InAl7N5P3 [Pm, no. 6]
functional: r²SCAN
remark: doubtful
harmonic mean of the directional hole effective masses: 0.484 mₑ

LaNiP [I41md]
functional: r²SCAN
formation enthalpy: -1.27 eV atom⁻¹

lithium chromium oxide (LiCrO2) [Cmcm, no. 63]
functional: HSE
formation enthalpy: -2.30 eV atom⁻¹

Ti2VPt [P4/mmm]
functional: GGA-PBEsol
mean density of states in a window of roughly ±0.2 eV centred on EF: 0.865 states/eV per atom
⟨vF⟩: 3.542 10⁵ m/s
shear modulus (VRH average): 67.82 GPa
E_Hill: 181.0 GPa
elastic stiffness c11: 235.3 GPa
elastic stiffness c12: 166.2 GPa

Hf2WAl3 [R-3m, no. 166], +1.5% uniaxial strain along [0001]
functional: PET-OMAD-S (machine-learned potential)
remark: without LO-TO splitting
highest-frequency Γ mode without LO–TO splitting: 488 cm⁻¹

hexagonal-diamond Ge [P63/mmc], +3% uniaxial strain along [1-100]
functional: Tersoff (force field)
volume per atom: 23.1 A^3/atom
observed: unstrained Ge (Fd-3m): volume = 22.63 Å³/atom (298 K, diffraction)

SbTaO4 [I4_1/a, no. 88]
functional: LDA
calculated smallest valence-to-conduction band gap at the same k-point: 2.615 eV
observed: SbTaO4 (Pna21): band gap = 3.7 eV (powder, diffuse reflectance)

CoAsO4 [C2/m, no. 12], +2.4% biaxial strain in the (100) plane
functional: HISS
calculated smallest valence-to-conduction band gap at the same k-point: 5.157 eV

BaZr2As2 [I4/mmm, no. 139]
functional: r²SCAN
basal-plane resistivity due to electron-phonon scattering at 300 K: 41.21 μΩ·cm
c-axis electron-phonon resistivity at 300 K: 88.08 μΩ·cm
electron-phonon mass enhancement parameter λ: 0.641
average distance an electron travels between collisions at 300 K: 3.580 nm

SrGaSn3 [I4mm, no. 107]
functional: SOGGA11
mean density of states in a window of roughly ±0.2 eV centred on EF: 0.420 states/eV per atom

Ti2Ru3P2 [R3m, no. 160]
functional: HSE
volume per atom: 13.9 A^3/atom

diniobium nitride (Nb2N) [P6_3/mmc, no. 194]
functional: GGA-PBEsol
c-axis resistivity–mean free path product: 27.09 10⁻¹⁶ Ω m²

Pd3AgCu2 [P-3m1, no. 164], +2.4% shear strain between [11-20] and [0001]
functional: vdW-DF-cx
calculated electronic band gap: 0.00 eV

copper(I) tetrabromoaluminate (CuAlBr4) [I-4, no. 82]
functional: GGA-PBEsol
remark: without LO-TO splitting
highest-frequency Γ mode without LO–TO splitting: 379 cm⁻¹

MgCd4ZnS6 [P3m1, no. 156]
functional: r²SCAN
calculated density: 4.227 g/cm3
⟨dNN⟩: 2.468 angstrom
unit cell dimension a: 4.071 angstrom
lattice constant c: 20.02 angstrom
⟨dNN⟩ (S site, 4-fold coordination): 2.498 angstrom

tungsten pentafluoride (WF5) [C2/c, no. 15], +1.2% biaxial strain in the (001) plane
functional: r²SCAN
mean density of states in a window of roughly ±0.4 eV centred on EF: 0.546 states/eV per atom

Cu3VS3Se [R3m]
functional: vdW-DF3-opt1
CBM effective mass: 1.61 mₑ

PdZnSb2 [P-3m1, no. 164]
functional: AM05
volume per atom: 21.0 A^3/atom

Ba2ZrHfO6 [Fm-3m, no. 225]
functional: r²SCAN
calculated density: 7.222 g/cm3
⟨dNN⟩: 2.264 angstrom
unit cell dimension a: 8.382 angstrom
⟨dNN⟩ (Hf site, 6-fold coordination): 2.088 angstrom

Zr4N3 [R-3m, no. 166]
functional: GGA-PBEsol
lowest Γ-point phonon frequency excluding acoustic modes (imaginary reported as negative): 65.24 cm⁻¹

Mo3Ni2 [C2/m, no. 12]
functional: rev-vdW-DF2
mean density of states in a window of roughly ±0.2 eV centred on EF: 0.515 states/eV per atom

ordered Ba0.75Ca0.25Se [Cmmm, no. 65]
functional: GGA-PBEsol
harmonic mean of the directional hole effective masses: 0.431 mₑ
shear modulus (VRH average): 24.21 GPa
E_Hill: 61.00 GPa
isotropic Poisson ratio (VRH): 0.260
polycrystalline P-wave velocity: 3.912 km/s
transverse acoustic velocity vT in polycrystalline form: 2.228 km/s

TaWMo3 [I4mm, no. 107]
functional: SevenNet-0 (machine-learned potential)
remark: without LO-TO splitting
highest-frequency Γ mode without LO–TO splitting: 174 cm⁻¹

Nb4CN [Cmmm, no. 65]
functional: MS1
volume per atom: 13.9 A^3/atom

TiTaNb2W4 [C2/m, no. 12]
functional: r²SCAN
electron-phonon mass enhancement parameter λ: 0.619
average distance an electron travels between collisions at 300 K: 4.984 nm

TaW2MoAs4 [Amm2, no. 38], on the lattice of TaW2MoP4
functional: r2SCAN+SOC
mean density of states in a window of roughly ±0.2 eV centred on EF: 0.347 states/eV per atom

cobalt digermanide (CoGe2) [P-62m, no. 189]
functional: PBEsol+DMFT
largest lasting magnetic moment of any d shell in the paramagnetic regime: 0.346 μ_B
largest instantaneous d-shell magnetic moment: 1.435 μ_B
quasiparticle mass enhancement factor m*/mb: 1.415

calcium arsenide (Ca3As2) [P-3m1, no. 164]
functional: GGA-PBEsol
remark: doubtful
relative permittivity εr (electronic contribution, averaged over directions): 8.653
direction-averaged n(0): 2.942

SrGe2S3 [P-3m1, no. 164]
functional: GGA-PBEsol
remark: without LO-TO splitting
highest-frequency Γ mode without LO–TO splitting: 272 cm⁻¹

NbAu2Ga [Cmmm, no. 65]
functional: r²SCAN
unit cell dimension a: 4.206 angstrom
unit-cell parameter b: 4.213 angstrom
lattice constant c: 7.720 angstrom
calculated density: 13.51 g/cm3
⟨dNN⟩: 2.838 angstrom
mean Nb–neighbor distance (12 nearest neighbors): 2.918 angstrom

TiCo2Ge [Fm-3m], +1% biaxial strain in the (110) plane
functional: LDA
volume per atom: 11.8 A^3/atom

Sr5Mg [R32, no. 155]
functional: r²SCAN
unit cell dimension a: 7.142 angstrom
lattice constant c: 20.31 angstrom
calculated density: 2.568 g/cm3
⟨dNN⟩: 4.082 angstrom